Calculated properties

Calculations on PbLu2F2 in R-3m with rVV10 yield a density of states N(E) averaged over approximately E_F ± 0.2 eV of 0.493 states/eV per atom, an elastic stiffness c11 of 61.52 GPa, an elastic stiffness c12 of 13.75 GPa, an elastic stiffness c13 of 26.87 GPa, an elastic stiffness c33 of 42.89 GPa and an elastic stiffness c44 of 5.11 GPa. Calculations on FeB (iron monoboride) in Cmcm (+1.2% biaxial strain in the (001) plane) with HSE06 hybrid DFT (remark: doubtful: the cells may be in different spin or electronic states, so their differences needn't come from the stated change) yield a density of states N(E) averaged over approximately E_F ± 0.2 eV of 0.226 states/eV per atom, a spin polarization ratio near the Fermi energy of -25.20 %, a maximum atom-resolved spin moment of 3.006 μ_B, an energy relative to the unstrained structure of -5.174 meV/atom and an average in-plane stress (σ_xx + σ_yy)/2 (tensile > 0) of 1.484 GPa. When unstrained FeB (Pnma) is measured, the ordered moment is 1.1 μB (for Fe, 4 K, magnetisation). Calculations on Zr3PdZn2 in P4mm with vdW-DF2 yield a density of states N(E) averaged over approximately E_F ± 0.2 eV of 0.790 states/eV per atom. Calculations on Cu6MoTi in P4/mmm with DFT-LDA yield a density of states N(E) averaged over approximately E_F ± 0.2 eV of 0.555 states/eV per atom. Calculations on Ga5Sr in P6/mmm with AM05 yield a density of states N(E) averaged over approximately E_F ± 0.2 eV of 0.410 states/eV per atom. Calculations on TiCo2Ga in Fm-3m with r2SCAN meta-GGA yield a density of states N(E) averaged over approximately E_F ± 0.2 eV of 0.338 states/eV per atom, a ⟨v_F⟩ of 3.947 10⁵ m/s, a spin polarization ratio near the Fermi energy of 77.68 % and a maximum atom-resolved spin moment of 0.813 μ_B. Calculations on LiMoCl6 in R-3 with vdW-DF yield a density of states N(E) averaged over approximately E_F ± 0.2 eV of 0.640 states/eV per atom, a spin polarization ratio near the Fermi energy of 99.91 % and a maximum atom-resolved spin moment of 0.928 μ_B. With r2SCAN+rVV10, we obtain for CdFeRhSc in F-43m a density of states N(E) averaged over approximately E_F ± 0.2 eV of 1.387 states/eV per atom, a ⟨v_F⟩ of 1.838 10⁵ m/s, a spin polarization ratio near the Fermi energy of -64.81 % and a maximum atom-resolved spin moment of 2.944 μ_B. Calculations on MnGeN2 (manganese germanium nitride) in P63/mmc with DFT-LDA yield a density of states N(E) averaged over approximately E_F ± 0.2 eV of 0.729 states/eV per atom, a spin polarization ratio near the Fermi energy of 26.24 % and a maximum atom-resolved spin moment of 1.770 μ_B. Measurements on MnGeN2 (phase not stated) find an ordered moment of 4.8 μB (for Mn, 4.2 K). Calculations on In2Co2Sr in I4/mmm with BEEF-vdW yield a density of states N(E) averaged over approximately E_F ± 0.2 eV of 0.890 states/eV per atom, a Hill-averaged shear modulus G_H of 30.25 GPa, a modulus of elasticity (Hill average) of 78.90 GPa, an elastic stiffness c11 of 106.0 GPa, an elastic stiffness c12 of 37.05 GPa and an elastic stiffness c13 of 53.44 GPa. With AM05, we obtain for NbWCN in Amm2 a density of states N(E) averaged over approximately E_F ± 0.2 eV of 0.130 states/eV per atom. With DFT (PBEsol), we obtain for PdSbAs in Pmn21 a density of states N(E) averaged over approximately E_F ± 0.2 eV of 0.419 states/eV per atom, a Hill-averaged shear modulus G_H of 35.01 GPa, a modulus of elasticity (Hill average) of 94.89 GPa, a Poisson's ratio (Voigt–Reuss–Hill average) of 0.355, a longitudinal sound velocity v_l (polycrystalline) of 4.402 km/s and a transverse sound velocity v_t of the polycrystalline aggregate of 2.086 km/s. Calculations on Ge2O in P-3m1 with HSE06 hybrid DFT yield a density of states N(E) averaged over approximately E_F ± 0.2 eV of 0.302 states/eV per atom and a ⟨v_F⟩ of 11.30 10⁵ m/s. With DFT-LDA, we obtain for Pd3Zr2Mg in P4/mmm a density of states N(E) averaged over approximately E_F ± 0.2 eV of 0.829 states/eV per atom. With r2SCAN+SOC, we obtain for ZnNaLi2F6 in Fm-3m (remark: doubtful: the average over energy may be far from the value at the Fermi level itself, and can even change the other way) a density of states N(E) averaged over approximately E_F ± 0.2 eV of 0.829 states/eV per atom. With optB88-vdW, we obtain for AlIn4NSb4 in R3m a density of states N(E) averaged over approximately E_F ± 0.2 eV of 0.171 states/eV per atom.